{"compound": "PbCdS2O6", "space_group": "Pm", "system": "under biaxial strain of +1.5% in the (001) plane, other dimensions fixed", "method": "PET-OMAD-S (machine-learned potential)", "strain energy E_s [meV/atom]": 2.000, "direction-averaged in-plane stress σ_ip (positive for tension) [GPa]": 1.469}
{"compound": "Si4CGe3", "space_group": "Pm", "system": "+1.2% uniaxial strain along [001]", "method": "GFN1-xTB (tight binding)", "strain energy E_s [meV/atom]": 1.382, "uniaxial stress (tension positive) [GPa]": 1.830}
{"compound": "K2NiGeO4", "space_group": "Pc", "method": "PBE+U", "total magnetic moment per atom [μ_B/atom]": 0.25}
{"compound": "IrCo2Ni", "space_group": "P-6m2", "method": "WC", "total magnetic moment per atom [μ_B/atom]": 1.19}
{"compound": "ordered Nb0.5Ta0.5C", "space_group": "R-3m", "method": "DFT-PBEsol", "average DOS within approximately ±0.2 eV of the Fermi level [states/eV per atom]": 0.335, "mean magnitude of the group velocity on the Fermi surface [10⁵ m/s]": 7.514}
{"compound": "Ca3Ti2SnO9", "space_group": "Cm", "method": "DFT-PBE", "volume [Å3/atom]": 13.3}
{"compound": "lithium tantalate", "space_group": "R-3c", "method": "MACE-MPA-0+D3(BJ) (machine-learned potential)", "heat of formation [eV/atom]": -2.91, "expt.": "LiTaO3 (hexagonal, R3c): formation enthalpy = -1419.2 kJ/mol (298 K)"}
{"compound": "BiInSeTe2", "system": "ultrathin sheet", "method": "HSE03", "remark": "doubtful", "E_vac − E_CBM [eV]": 4.73}
{"compound": "InAlAsP", "space_group": "Pmm2", "system": "uniaxial [100] strain of +2%", "method": "DFT-PBEsol", "theoretical minimum direct band gap [eV]": 0.835}
{"compound": "FeCoNi2", "space_group": "R-3m", "system": "(0001) in-plane biaxial strain of -1.5%", "method": "DFT (r2SCAN)", "total magnetic moment per atom [μ_B/atom]": 1.47}
{"compound": "CaMg2Bi2", "space_group": "P-3m1", "system": "under biaxial strain of +1% in the (0001) plane, other dimensions fixed", "method": "PBE+D3(BJ)", "hole eff. mass (directional harmonic avg.) [m0]": 0.096, "strain energy E_s [meV/atom]": 1.870, "direction-averaged in-plane stress σ_ip (positive for tension) [GPa]": 0.986, "expt.": "unstrained CaMg2Bi2 (P-3m1): hole mass = 0.46 m_e (single crystal, density-of-states mass from room-temperature Seebeck and Hall data)"}
{"compound": "15R-silicon carbide", "system": "(0001) in-plane biaxial strain of -1%", "method": "DFT (r2SCAN)", "lowest optical phonon frequency at Γ (imaginary shown as negative) [1/cm]": 170.4, "mean clamped-ion dielectric constant": 6.573, "directionally averaged long-wavelength refractive index": 2.564, "Δn (n_e − n_o)": 0.060, "expt.": "SiC (15-layer polytype, R3m): size of the birefringence = 0.0474 (doped, at 584 nm, interference fringes in a prism); unstrained SiC (15R, R3m): electronic permittivity = 6.52 (in the basal plane, 300 K), refractive index = 2.65 (in the basal plane)"}
{"compound": "Sn5Ge7", "space_group": "Cm", "method": "BLYP", "volume [Å3/atom]": 31.6}
{"compound": "Sc2VS4Cl2", "space_group": "I4/mmm", "method": "DFT (LDA)", "maximum spin magnetic moment on a single atom [μ_B]": 1.438}
{"compound": "Na2ZrWS4", "space_group": "P-6m2", "system": "(11-20) in-plane biaxial strain of +1.5%", "method": "PET-OMAD-S (machine-learned potential)", "volume [Å3/atom]": 18.5}
{"compound": "ScLiSn", "space_group": "F-43m", "method": "DFT-PBE", "bulk modulus [GPa]": 53}